LiNbO3 in Pm-3m was studied in PBEsol, where its computed smallest direct gap equals 2.459 eV. In experiments on LiNbO3 (R3c), the smallest direct gap is 3.9 eV (single crystal, 298 K, direct transition).
Within PBE, monoclinic GaAlO3 in Cm is found to have a computed smallest direct gap of 3.210 eV. Experimentally, GaAlO3 (alloy, R-3c) has a band gap of 6.45 eV (film, XPS energy-loss onset).
cubic ordered Ga0.25Al0.75N in P-43m was studied in HSE06@PBE, where its computed smallest direct gap equals 4.638 eV. As measured, Ga0.25Al0.75N (alloy, wurtzite, P63mc) has a band gap of 5.25 eV (film, 300 K, deep-UV photoluminescence).
In2SeS in P-6m2 was studied in HSE06@PBE, where its computed smallest direct gap equals 1.121 eV.